Calculated properties

r2SCAN meta-GGA predicts that ScP [Fm-3m] (at 16 GPa) has a calculated band gap of 0.0 eV. As measured, ScP (Fm-3m) at ambient pressure has a band gap of 1.1 eV.

SCAN gives trigonal As2GaIn [P3m1] (remark: doubtful: it includes the strain energy of another functional's geometry) a formation energy of -0.3 eV per atom.

r2SCAN meta-GGA predicts that orthorhombic CrS8Sn2W [Pmm2] (remark: doubtful: it includes the strain energy of another functional's geometry) has a formation energy of -0.3 eV per atom.

optB88-vdW gives tetragonal Cd2Pd [I4/mmm] a DOS near EF (about ±0.2 eV) of 0.352 states/eV per atom and a mean Fermi speed of 10.19 10⁵ m/s.

B3LYP gives tetragonal Al2GaN4Sc [P-42m] (-1.6% biaxial strain in the (001) plane) a calculated band gap of 4.9 eV.

revPBE predicts that hexagonal O2Si [P6322] (+2.4% biaxial strain in the (0001) plane) has an electron band mass of 2.03 m0. Measurements on O2Si (amorphous) find an electron mass of 0.5 m_e (film, tunnelling effective mass, thermally grown thin oxide, Fowler-Nordheim tunnelling).

HSE06@PBE predicts that CdTe2 [Pa-3] has a calculated band gap of 1.0 eV. When CdTe2 (Pa-3) is measured, the band gap is 1.08 eV (film, indirect gap).

rigid-ion Morse (force field) predicts that rutile GeO2 has a lowest zone-center optical phonon frequency (negative if imaginary) of 217.8 cm^-1.

r2SCAN+rVV10 predicts that hexagonal AgCo [P-6m2] has a DOS near EF (about ±0.2 eV) of 0.486 states/eV per atom, a mean Fermi speed of 5.698 10⁵ m/s, a spin polarization near the Fermi level of -48.04 % and a max. atomic spin moment ms of 1.998 μB.

GFN1-xTB (tight binding) gives monoclinic HfN6Ti5 [C2/m] (+0.8% uniaxial strain along [100]) an E(ε) − E(0) of 0.624 meV atom⁻¹ and a tension-positive uniaxial stress of 2.195 GPa.

GGA-PBE predicts that rhombohedral OZn [R-3m] (on the lattice of NiO) (remark: doubtful) has a calculated band gap of 1.2 eV. Measurements on unstrained OZn (phase not stated) find a band gap of 3.35 eV (bulk, listed as optical band gap).

GGA-PBE predicts that NaH6TeO6F [R3] has a calculated band gap of 3.4 eV.